Calculated properties

crystal, symmetry, system, experimental value, theory, remark, result
HfPd2Ag, P4/mmm, -, -, PBEsol, -, "near-Fermi-level density of states (DOS, window half-width ≈ 0.2 eV) 0.315 states/eV per atom; mean Fermi velocity ⟨v_F⟩ 6.634 10⁵ m/s; Hill shear modulus 54.86 GPa; isotropic Young's modulus in the Voigt–Reuss–Hill (VRH) scheme 148.3 GPa; elastic stiffness coefficient c11 208.2 GPa; elastic stiffness coefficient c12 179.6 GPa"
Ga2Te5, I4/m, "point defect Co_Te (4-fold site), 1 out of 20", "Ga2Te5 (I4/m): smallest direct gap = 1.36 eV (film, optical absorption corrected for scattering)", DD-r²SCANH, -, theoretical widest DOS gap near the Fermi level E_F 1.220 eV; theoretical HOMO-LUMO energy gap ΔE_HL 1.220 eV; total magnetization of the cell 1 μ_B; maximum local spin moment 1.407 μ_B
Sr2Ag4SbAs3, C222, "point defect Sn_As (8-fold site), 1 out of 9", -, PBEsol, -, ΔE_sub 0.00 eV
Hf4ZrTiS2Se10, P1, -, -, MS-B86bl, doubtful: it includes the strain energy of another functional's geometry, formation energy -1.31 eV/atom
TiAlN2, P3m1, -, -, PBEsol, -, cell parameter a 3.156 Å; c-axis length 5.225 Å; volumetric mass density 3.790 g cm⁻³; mean NN distance 1.920 Å; average distance between Ti and its 4 nearest neighbours 1.978 Å
Ca8PN4 (001) surface, F-43m, 10.5 Å thick film, -, PBEsol, -, "near-Fermi-level density of states (DOS, window half-width ≈ 0.2 eV) 0.198 states/eV per atom"
Fr2Tl3I5 (010) surface, C2/m, 10.1 Å thick film, -, r²SCAN+D3(BJ)-ATM, -, specific surface energy 0.17 J/m²
Ta2PtPd4, C2/m, -, -, LDA, doubtful: it includes the strain energy of another functional's geometry, formation energy -0.53 eV/atom
NaCaInF6, P3, -, -, PBEsol, -, theoretical bandgap 4.47 eV
Zr2PS2, R-3m, "nanosheet, layer count 2", -, r²SCAN+D3(BJ), -, workfunction 5.54 eV
Cd6Se5Te, P31m, -, -, PBEsol, -, Debye temperature from elastic constants 176.3 K
monoclinic Y2O3, C2/m, "Sc substituting for Y (site 1 of 3), 1 in 18", "undoped Y2O3 (cubic, Ia-3): band gap = 5.6 eV", HSE06, -, theoretical widest DOS gap near the Fermi level E_F 5.625 eV; theoretical HOMO-LUMO energy gap ΔE_HL 5.625 eV
BaFeSi3, I4mm, "(100) surface, 12.7 Å film", -, r2SCAN, doubtful: it includes the strain energy of another functional's geometry, specific surface energy 0.42 J/m²
HfZr2NbN4, R3m, "(11-20) surface, 6.4 Å film", -, HSE06, -, workfunction 2.86 eV
Fe5PtPd3Ni (110) surface, P4mm, 5.6 Å thick film, -, PBEsol, -, theoretical bandgap 0.00 eV
BaSeAsPO8, Cm, -, -, BLYP+D3, -, formation energy -1.64 eV/atom
Ag3AsS4 (100) surface, I-42m, 14.1 Å thick film, -, r2SCAN, -, specific surface energy 0.36 J/m²
La3SnO2, I4/mmm, "point defect C_i^0, 30-atom host supercell", -, r²SCAN+SOC, -, "near-Fermi-level density of states (DOS, window half-width ≈ 0.4 eV) 0.310 states/eV per atom"
InGaSb2, Pmn21, "point defect Al_In (site 2 of 2), 1 out of 8", -, r2SCAN, -, ΔE_sub -0.04 eV
Ni3CuAl2 (110) surface, P4/mmm, 8.2 Å thick film, -, r²SCAN+rVV10, -, theoretical bandgap 0.00 eV
Ta2MoPd (110) surface, P4/mmm, 9.1 Å thick film, -, HSEsol, doubtful: it includes the strain energy of another functional's geometry, specific surface energy 2.53 J/m²
Pd5Ni, R32, "(10-10) surface, 4.0 Å film", -, vdW-DF2, -, theoretical bandgap 0.00 eV
TaNbWMo (110) surface, P4mm, 11.3 Å thick film, -, vdW-DF-C09, -, workfunction 4.38 eV
K2Li2SSe, P4mm, "point defect As_S, 1 out of 4", -, HSE06, -, cell parameter a 4.467 Å; c-axis length 7.107 Å; mean dopant-site bond length (CN = 4) 2.690 Å; volume change per atom 2.880 %